DFT results

With MACE-MPA-0 (machine-learned potential), we obtain for B2 RuSc (at a pressure of 12 GPa) (remark: without LO-TO splitting) a highest Γ-point phonon frequency of 191 cm-1.
With GGA-PBE, we obtain for trigonal Al3PBiSb (space group #156) (remark: without LO-TO splitting) a highest Γ-point phonon frequency of 402 cm-1.
Calculations on rhombohedral Co3Pd2 (space group #166) with PET-OMat-S (machine-learned potential) (remark: without LO-TO splitting) yield a highest Γ-point phonon frequency of 277 cm-1.
With PET-MAD-S 1.6 (machine-learned potential), we obtain for tetragonal perovskite TiBaO3 (remark: without LO-TO splitting) a highest Γ-point phonon frequency of 526 cm-1. When it is measured, the highest zone-centre phonon is 515 cm⁻¹ (single crystal, Raman).
With PET-MAD-S 1.6 (machine-learned potential), we obtain for monoclinic Zn2Cs2Sb2SeS5 (space group #8) (remark: without LO-TO splitting) a highest Γ-point phonon frequency of 319 cm-1.
Calculations on cubic Mo2NbW (space group #225) with GGA-PBE (remark: without LO-TO splitting) yield a highest Γ-point phonon frequency of 242 cm-1.
With GGA-PBEsol, we obtain for trigonal Al2GaAs3 (space group #156) (biaxially strained by +1% in the (0001) plane) (remark: without LO-TO splitting) a highest Γ-point phonon frequency of 366 cm-1.
Calculations on R8 Si ((0001) plane strained biaxially by +2%, remaining dimensions unchanged) with GGA-PBEsol (remark: without LO-TO splitting) yield a highest Γ-point phonon frequency of 457 cm-1. Experimentally, unstrained Si (diamond cubic, Fd-3m) has a highest zone-centre phonon of 520 cm⁻¹ (single crystal, micro-Raman).
Calculations on rhombohedral Zn4CdS5 (space group #160) with PET-OMAD-S (machine-learned potential) (remark: without LO-TO splitting) yield a highest Γ-point phonon frequency of 348 cm-1.
Calculations on fluorite-type AuAl2 with PET-OMat-S (machine-learned potential) (remark: without LO-TO splitting) yield a highest Γ-point phonon frequency of 231 cm-1.
With EAM (force field), we obtain for antifluorite PbMg2 ((001) plane strained biaxially by +1.5%, remaining dimensions unchanged) (remark: without LO-TO splitting) a highest Γ-point phonon frequency of 149 cm-1.
With GGA-PBE, we obtain for hexagonal SiGe (space group #186) (biaxially strained by -4.5% in the (0001) plane) (remark: doubtful: differences from other cells or methods may come from unequal k-meshes, smearings or other settings; without LO-TO splitting) a highest Γ-point phonon frequency of 514 cm-1. When Si0.5Ge0.5 (diamond-type random alloy, Fd-3m) is measured, the highest zone-centre phonon is 490 cm⁻¹ (film, 300 K, Raman scattering).
Calculations on monoclinic Al9Ru2 (space group #14) with SevenNet-0 (machine-learned potential) (remark: without LO-TO splitting) yield a highest Γ-point phonon frequency of 320 cm-1.
Calculations on tetragonal TiScN2 (space group #123) (at a pressure of 10 GPa) with GGA-PBEsol (remark: without LO-TO splitting) yield a highest Γ-point phonon frequency of 641 cm-1.
With GGA-PBE, we obtain for tetragonal Ni2Ta (space group #139) (remark: without LO-TO splitting) a highest Γ-point phonon frequency of 249 cm-1.
With GGA-PBEsol, we obtain for rutile SnO2 (space group P42/mnm) (+2.4% shear strain between [001] and [100]) (remark: without LO-TO splitting) a highest Γ-point phonon frequency of 733 cm-1. Experimentally, unstrained SnO2 (rutile, P42/mnm) has a highest zone-centre phonon of 776 cm⁻¹ (single crystal, B2g, Raman).
With revPBE+D3(BJ), we obtain for hexagonal ZnMgO2 (space group #187) (+1.6% [0001] uniaxial strain, lateral dimensions fixed) (remark: without LO-TO splitting) a highest Γ-point phonon frequency of 523 cm-1.
With PET-OMAD-S (machine-learned potential), we obtain for cubic ZnAgMg2 (space group #225) (remark: without LO-TO splitting) a highest Γ-point phonon frequency of 243 cm-1.
With GGA-PBE, we obtain for cubic Rh3YC (space group #221) (remark: without LO-TO splitting) a highest Γ-point phonon frequency of 327 cm-1.
Calculations on t-Se with PET-OMat-S (machine-learned potential) (remark: without LO-TO splitting) yield a highest Γ-point phonon frequency of 226 cm-1. In experiments on Se (P3221), the highest zone-centre phonon is 237 cm⁻¹ (trigonal, A1 Raman).
Calculations on trigonal SnSi5 (space group #156) (biaxially strained by +0.5% in the (0001) plane) with PET-MAD-S 1.6 (machine-learned potential) (remark: without LO-TO splitting) yield a highest Γ-point phonon frequency of 493 cm-1.
Calculations on a nanosheet of SnO with LDA (remark: without LO-TO splitting) yield a highest Γ-point phonon frequency of 541 cm-1.
Calculations on tetragonal Cu2K2SeTe (space group #99) with PET-OMAD-S (machine-learned potential) (remark: without LO-TO splitting) yield a highest Γ-point phonon frequency of 162 cm-1.
With GGA-PBE, we obtain for hcp Zr (+1.12% shear, axes [0001] and [1-100]) (remark: without LO-TO splitting) a highest Γ-point phonon frequency of 151 cm-1.
Calculations on tetragonal SnGaMn6C2 (space group #123) with SevenNet-0 (machine-learned potential) (remark: without LO-TO splitting) yield a highest Γ-point phonon frequency of 578 cm-1.
Calculations on hexagonal Ga3Pd2La (space group #191) with PET-OMat-S (machine-learned potential) (remark: without LO-TO splitting) yield a highest Γ-point phonon frequency of 224 cm-1.
Calculations on a nanosheet of PbO (+0.5% in-plane biaxial strain) with GGA-PBEsol (remark: without LO-TO splitting) yield a highest Γ-point phonon frequency of 475 cm-1.
Calculations on 211 MAX phase Nb2CAl with GGA-PBEsol (remark: without LO-TO splitting) yield a highest Γ-point phonon frequency of 655 cm-1.
With GGA-PBE, we obtain for antiperovskite InSc3N (space group #221) ((001) plane strained biaxially by -4.5%, remaining dimensions unchanged) (remark: without LO-TO splitting) a highest Γ-point phonon frequency of 586 cm-1.
Calculations on trigonal GeSSe (space group #156) with PBE+D3(BJ) (remark: without LO-TO splitting) yield a highest Γ-point phonon frequency of 351 cm-1.
With GGA-PBE, we obtain for orthorhombic Ti2PbSrO6 (space group #25) (remark: without LO-TO splitting) a highest Γ-point phonon frequency of 742 cm-1.
Calculations on cubic LiH (space group #225) (biaxially strained by -1% in the (001) plane) with GGA-PBEsol (remark: without LO-TO splitting) yield a highest Γ-point phonon frequency of 660 cm-1. Experiment gives unstrained LiH (Fm-3m) a highest zone-centre phonon of 592 cm⁻¹ (zone-centre TO phonon).